Simulation summary

According to DFT-PBE, KO4Cl (space group F-43m) (at 4.5 GPa) has a theoretical band gap of 5.50 eV. As measured, KO4Cl (Pnma) at ambient pressure has a band gap of 6.0 eV (approximate value).
At the DFT-PBE level, Nb2V2CN3 (space group Cm) (-2% uniaxial strain along [001]) shows a density of states within about 0.2 eV of the Fermi level of 0.464 states/eV per atom, an energy relative to the unstrained cell of 4.762 meV/atom and a uniaxial stress, positive in tension of -7.666 GPa.
According to DFT-PBE, CuAl3 (space group R-3m) has a lattice constant a of 2.829 Å, a lattice constant c of 26.31 Å, a density of 3.946 g/cm³ and a mean distance to the nearest neighbour of 2.663 Å.
At the LAK level, PdPtSn8 (space group C222) (-1.5% uniaxial strain along [100]) shows a density of states within about 0.2 eV of the Fermi level of 0.352 states/eV per atom, an energy relative to the unstrained cell of 1.540 meV/atom and a uniaxial stress, positive in tension of -0.676 GPa.
At the DFT-PBE level, CaFe2As2 (calcium iron arsenide) (space group I4/mmm) (on the lattice of BaFe2As2) shows a net moment of 1.01 μB/atom.
At the WC level, cubic aluminium arsenide (+1.5% uniaxial strain along [111], other dimensions held) shows a hole mass (harmonic mean over directions) of 0.223 m_e.
At the PBE+D3(BJ) level, WReTe4 (space group Pm) shows a theoretical band gap of 0.00 eV.
At the DFT-PBEsol level, ordered In0.2Ga0.8P (space group R3m) shows a lattice constant a of 3.905 Å, a lattice constant c of 48.01 Å, a density of 4.309 g/cm³, a mean distance to the nearest neighbour of 2.368 Å, a shortest distance from P to its first shell of neighbours of 2.343 Å and a longest distance from P to its first shell of neighbours of 2.537 Å.
According to LDA (VWN), NbVS4 (space group P-6m2) has a density of states within about 0.2 eV of the Fermi level of 0.793 states/eV per atom, a spin polarisation near the Fermi level of -14.56 % and a largest spin moment on one atom of 0.551 μB.
At the DFT-PBE level, GaAlNAs (space group Cm) (Cm order with 50% unlike pairs) shows a density of states within about 0.4 eV of the Fermi level of 0.057 states/eV per atom.
According to DFT-r2SCAN, Pb3Fe2Ge4O14 (space group P321) has a net moment of 0.00 μB/atom.
According to rVV10, GeBi3SbSe7 (space group P3m1) has a density of 6.669 g/cm³, a mean distance to the nearest neighbour of 2.911 Å, a lattice constant a of 4.181 Å, a lattice constant c of 22.60 Å and a mean distance from the Se site to its first shell of neighbours of 2.982 Å.
According to PET-OMat-S (machine-learned potential), trigonal LaSc3B4O12 (-1% uniaxial strain along [1-100]) has an energy relative to the unstrained cell of 0.439 meV/atom and a uniaxial stress, positive in tension of -1.320 GPa.
At the WC level, ScCuS2 (space group P3m1) shows a theoretical smallest direct gap of 1.480 eV. As measured, ScCuS2 (P3m1) has a smallest direct gap of 2.3 eV (optical absorption).
At the DFT (LDA) level, GeO2 (space group I41/amd) shows a density of 5.653 g/cm³, a mean distance to the nearest neighbour of 1.866 Å, a lattice constant a of 3.690 Å, a lattice constant c of 9.031 Å and a mean distance from the Ge site to its 6 nearest neighbours of 1.879 Å. In experiments on GeO2 (α, tetragonal, P42/mnm), the density is 6.239 g/cm³ (293 K).
At the DFT-PBE level, Ni4GeSi3 (space group Cmc21) shows a density of states within about 0.4 eV of the Fermi level of 0.299 states/eV per atom.
At the PBE0@PBE level, Y2GaN3 (space group I4/mmm) (on the lattice of Y2InN3) shows a theoretical band gap of 2.17 eV.
According to SevenNet-l3i5 (machine-learned potential), PtNi3Ge2Si2 (space group Pm) (at 3 GPa) has a volume of 13.5 Å³/atom.
At the DFT-PBEsol level, Nb5N6 (space group P6_3/mcm) (+2.4% uniaxial strain along [11-20]) shows a lattice constant c of 10.26 Å, a density of 7.517 g/cm³, a mean distance to the nearest neighbour of 2.135 Å, a shortest distance from Nb to its first shell of neighbours of 2.119 Å, a longest distance from Nb to its first shell of neighbours of 2.200 Å and a mean transverse strain of -0.582 %. Measurements on unstrained Nb5N6 (P63/mcm) find a = 5.193, c = 10.38 Å (diffraction).
At the DFT (LDA) level, CaFCl (space group P4/nmm) (+1.5% biaxial strain in the (001) plane, other dimensions held) shows a lowest optical phonon at the zone centre (negative if imaginary) of 140.8 cm⁻¹, a mean electronic relative permittivity of 3.214, a long-wavelength refractive index (mean over directions) of 1.793 and a birefringence (extraordinary less ordinary index) of -0.033. Experiment gives unstrained CaFCl (rorisite, P4/nmm) a refractive index of 1.635 (at 589 nm, along c).
According to DFT-PBEsol, NaScSe2 (space group R-3m) has a density of 4.181 g/cm³, a mean distance to the nearest neighbour of 2.764 Å, a lattice constant a of 3.883 Å, a lattice constant c of 20.61 Å and a mean distance from the Sc site to its 6 nearest neighbours of 2.699 Å. When it is measured, a = 3.919 Å (single crystal, single-crystal XRD).
According to DFT-r2SCAN, V12AlSn3 (space group Pmmm) (remark: doubtful) has a density of states within about 0.4 eV of the Fermi level of 1.153 states/eV per atom.
At the DFT-PBE level, Ta7TiC8 (space group Pmmm) (+1.6% biaxial strain in the (001) plane) shows a longest distance from C to its first shell of neighbours of 2.271 Å and a strain normal to the (001) plane of -0.874 %.
According to GFN1-xTB (tight binding), Ga4Al2SbPAs4 (space group C2) (-2% biaxial strain in the (001) plane) has a volume of 23.3 Å³/atom.
At the DFT-PBE level, half-Heusler YNiSb (remark: doubtful: the gap is so narrow that the bands may be inverted) shows a mean electron mass of 0.78 m_e.
According to DFT-PBEsol, α-gallium(III) nitride (+3% biaxial strain in the (0001) plane) has a mean electron mass of 0.13 m_e. In experiments on unstrained GaN (wurtzite, P63mc), the electron mass is 0.2 m_e (300 K).
At the DFT-PBE level, ordered W0.75Mo0.25O3 (space group P4) (-1% uniaxial strain along [001]) shows a volume of 13.7 Å³/atom.
According to MACE-MPA-0 (machine-learned potential), NaBa4Bi3O (space group I4/mcm) has a volume of 36.9 Å³/atom.
At the PBE+D3(BJ) level, 2H-gallium(III) arsenide (+2.4% biaxial strain in the (0001) plane, other dimensions held) (remark: without LO-TO splitting) shows a top optical phonon of 255 cm-1. In experiments on GaAs (P63mc), the highest zone-centre phonon is 267 cm⁻¹ (nanostructure, Raman scattering at room temperature).
According to DFT-PBE, ordered ZnIn0.5Al1.5O4 (space group R-3m) (at 8 GPa) has a hole mass (harmonic mean over directions) of 1.843 m_e.
At the PET-MAD-S 1.6 (machine-learned potential) level, SrMgS2 (space group R-3m) (-1% uniaxial strain along [11-20]) shows an energy relative to the unstrained cell of 0.663 meV/atom and a uniaxial stress, positive in tension of -0.915 GPa.
According to PET-OMAD-S (machine-learned potential), Ba (barium metal) (space group Im-3m) has a volume of 58.4 Å³/atom. Measurements on it find a volume of 63.44 Å³/atom (300 K, diffraction).